Calculated properties

compound & symmetry & case & experiment & method & remark & result \\
\hline
Sc2MoMn & No. 99 & - & - & r²SCAN & - & lattice parameter a 3.053 Å; cell parameter along the c axis 7.712 Å; ρ 5.564 g/cm3; mean NN distance 2.677 Å; min. internuclear distance 2.524 Å \\
SrPo & Fm-3m & - & volume 39.23 Å³/atom (diffraction) & r²SCAN & - & mean atomic volume 40.3 Å³ per atom \\
Ca2Au3Bi & P6/mmm & - & - & HSE06 & - & compression modulus 39 GPa \\
Hg3Zn2Se5 & Cm & Cd substituting for Hg (site 2 of 3), 1 in 9 & - & GGA-PBEsol & - & ΔE_sub -0.70 eV \\
Cs2GeP2 & Ibam & Sb substituting for Ge, 1 in 6 & - & r²SCAN & - & net spin magnetisation per cell 1 Bohr magnetons; largest atomic spin magnetic moment 0.118 Bohr magnetons \\
RbO4Br & Pnma & (100) surface, 9.4 Å film & - & r²SCAN & - & conduction band minimum below the vacuum level 3.15 eV \\
VNi5 & No. 12 & (110) face, 9.4 Å film & - & r²SCAN & - & electronic DOS in a window of about ±0.2 eV centered on the Fermi energy 1.004 states/eV per atom \\
V5Mo7 & No. 12 & (100) face, 19.4 Å film & - & r2SCAN+SOC & - & electronic DOS in a window of about ±0.2 eV centered on the Fermi energy 0.704 states/eV per atom \\
HfTiSi & P31m & neutral Hf vacancy, 27-atom cell & - & GGA-PBEsol & - & electronic DOS in a window of about ±0.4 eV centered on the Fermi energy 0.787 states/eV per atom \\
Ga9Al6P3As10Te2 & No. 1 & far pair & - & GGA-PBEsol & doubtful: the reference from which the result counts may be unsound & pair interaction energy (negative = attractive) 0.020 eV \\
AgCo2NiF8 & - & (010)-oriented film, about 10 Å thick (on the ordered crystal's own axes), with Br for the outermost F & - & GGA-PBEsol & - & electronic DOS in a window of about ±0.2 eV centered on the Fermi energy 0.802 states/eV per atom; spin polarization near EF -86.09 %; largest atomic spin magnetic moment 2.804 Bohr magnetons \\
tetragonal H4KMgRb & I4mm & neutral antisite Rb on the K sublattice, 63-atom cell & - & GGA-PBEsol & - & calculated largest spacing between adjacent energy levels near the Fermi level 3.217 eV; calculated ε(lowest unoccupied) − ε(highest occupied) 3.217 eV \\
Ga2Te4S & No. 12 & - & - & rev-vdW-DF2 & - & calculated band-gap energy 0.19 eV \\
MnFeAl2 & Fm-3m & (110) surface, 8.2 Å film & - & HSE06 & - & electronic DOS in a window of about ±0.2 eV centered on the Fermi energy 0.280 states/eV per atom; spin polarization near EF -12.90 %; largest atomic spin magnetic moment 3.754 Bohr magnetons \\
Cu2InAlO4 & Pmma & neutral Al vacancy, 32-atom cell & - & DD-r2SCANH & - & calculated ε(lowest unoccupied) − ε(highest occupied) 0.000 eV; net spin magnetisation per cell 3 Bohr magnetons; largest atomic spin magnetic moment 0.296 Bohr magnetons \\
NbVMn2 & No. 123 & - & - & vdW-DF2 & doubtful & average Fermi velocity 4.091 10⁵ m/s \\
BeCN2 & No. 119 & (100) face, 11.8 Å film & - & GGA-PBEsol & - & surface energy 0.50 J/m2 \\
CoAs2O6 & No. 162 & (10-11) face, 6.1 Å film & - & HSE06 & not the ground state & calculated band-gap energy 3.77 eV \\
CaLa2Ni4Ga2 & No. 12 & - & - & GGA-PBEsol & - & compression modulus 85 GPa \\
Ta2S & No. 129 & free-standing 2D crystal, 1 layer & - & r2SCAN+D3(BJ) & - & electronic DOS in a window of about ±0.2 eV centered on the Fermi energy 0.667 states/eV per atom \\
VTa4NbC6 & No. 164 & neutral vanadium-on-Ta antisite (site 1 of 2), 48-atom cell, from the pure elements & - & HSE06 & doubtful: it includes the strain energy of another functional's geometry & formation energy E_f 0.57 eV \\
TaCu2Al & No. 99 & (110) face, 4.0 Å film & - & HISS & doubtful: it includes the strain energy of another functional's geometry & surface energy 1.93 J/m2 \\
MgZrRuRh & No. 216 & (110) face, 8.9 Å film & - & HSE03 & - & electronic DOS in a window of about ±0.2 eV centered on the Fermi energy 0.531 states/eV per atom \\
Mo5S3Se7 & Cm & sheet, 2 layers & - & r²SCAN & doubtful & conduction band minimum below the vacuum level 4.20 eV \\
Sc2InS & No. 160 & (11-20) face, 8.8 Å film & - & GGA-PBEsol & - & electronic DOS in a window of about ±0.2 eV centered on the Fermi energy 0.776 states/eV per atom \\
Mg2GaIn3O8 & No. 160 & - & - & WC & doubtful: it includes the strain energy of another functional's geometry & E_f -1.96 eV atom⁻¹ \\
ZnInGaSe3Te & No. 1 & neutral Se interstitial (Se_{i}), 35-atom cell, from the pure elements & - & LDA & doubtful: it includes the strain energy of another functional's geometry & formation energy E_f 1.03 eV \\
Rb2MnHgCl6 & No. 225 & - & - & HISS & not the ground state & largest atomic spin magnetic moment 4.615 Bohr magnetons \\
Hf7ZrC3N5 & No. 156 & N-site O (ON) (site 1 of 5), 20% O & - & r²SCAN & - & electronic DOS in a window of about ±0.4 eV centered on the Fermi energy 0.251 states/eV per atom \\
Hf3VC2As2 & No. 156 & neutral interstitial H (H_{i}), 32-atom cell & - & r²SCAN & - & maximum atomic displacement in the host lattice 0.137 Å \\
LaYAsSb & No. 160 & - & - & r²SCAN & - & mean atomic volume 29.8 Å³ per atom \\
titanium monosilicide & No. 63 & (010) face, 4.7 Å film & - & HSE12s & - & work function Φ 3.56 eV \\